First-principles data

GGA-PBE run on cubic SrIrP (P2_13) finished: atomic volume = 21.6 Å^3/atom
r2SCAN+rVV10 run on monoclinic KSmZrO4 (Pc) finished: shear modulus = 30 GPa, tensile modulus = 79 GPa
GGA-PBE run on orthorhombic YPtGa (Pnma) finished: net spin moment = 0.00 Bohr magnetons per atom
r2SCAN+D4 run on monoclinic WO3 (P2_1/c) finished: atomic volume = 13.0 Å^3/atom [experimental value: WO3 (P4/nmm): volume 13.83 Å³/atom (diffraction)]
r2SCAN+U run on tetragonal LiNiVF6 (P4_2nm) finished: volumetric mass density = 3.92 g/cm3, E_compound − E_competing phases = -9 meV per atom
r2SCAN+rVV10 run on Cs2In3Sb3Te (Cm) finished: ΔHf = -0.53 eV per atom
r²SCAN run on Ca2Zn2SnN4 (R-3m) finished: ΔHf = -0.56 eV per atom
HSE run on orthorhombic NaAlS2 (Pna2_1) finished: calculated VBM–CBM gap = 4.76 eV
r2SCAN+rVV10 run on MnP2O6 (C2) finished: atomic volume = 13.2 Å^3/atom [experimental value: MnP2O6 (C2/c): volume 12.59 Å³/atom (diffraction)]
GGA-PBE run on orthorhombic NaHf2N3 (Cmc2_1) finished: net spin moment = 0.00 Bohr magnetons per atom
r2SCAN+rVV10 run on trigonal Cs3La2Cl9 (P-3m1) finished: ΔHf = -2.59 eV per atom
r²SCAN run on EuPtAl2 (Cmcm) finished: shear modulus = 40 GPa, tensile modulus = 100 GPa
r²SCAN run on trigonal K2Sr2Ir2O9 (P-3m1) finished: net spin moment = 0.00 Bohr magnetons per atom
r²SCAN run on rhombohedral Cd2Os(CN)6 (R-3) finished: net spin moment = 0.00 Bohr magnetons per atom
r2SCAN+U run on monoclinic AgCrF5 (P2/m) finished: largest site-resolved magnetic moment = 2.37 μB, net magnetization = 0.00 T, ferromagnetic stabilization energy relative to the lowest competing magnetic order = -79 meV per magnetic atom
PBEsol+DMFT at 600 K with a fixed double counting run on Ca2Mn2NiAs3 (P63/mmc), double counting: fixed, kelvin: 600 finished: magnetic-ion contribution to the states at the poorer edge of the DMFT gap (0 if there is no gap or a wide band sets it) = 0.0 %
r²SCAN run on cubic NpB12 (Fm-3m) finished: net spin moment = 0.27 Bohr magnetons per atom
GGA-PBE run on Zr2PdAu3Zn2 (P-4m2) finished: bulk modulus B = 133 GPa
HSE run on Li2CdSnS4 (Pmn21) finished: net spin moment = 0.00 Bohr magnetons per atom
r2SCAN+U run on rhombohedral VMoO3 (R3c) finished: ΔHf = -2.20 eV per atom
r2SCANh run on rhombohedral Ca2YNbO6 (R3) finished: calculated VBM–CBM gap = 5.29 eV
r²SCAN run on HfAs2 (Pnma) finished: shear modulus = 80 GPa, tensile modulus = 198 GPa
r2SCAN+U run on KDy2NiO5 (C2/m) finished: atomic volume = 13.1 Å^3/atom
r²SCAN run on orthorhombic RhO2H (Pnnm) finished: ΔHf = -0.97 eV per atom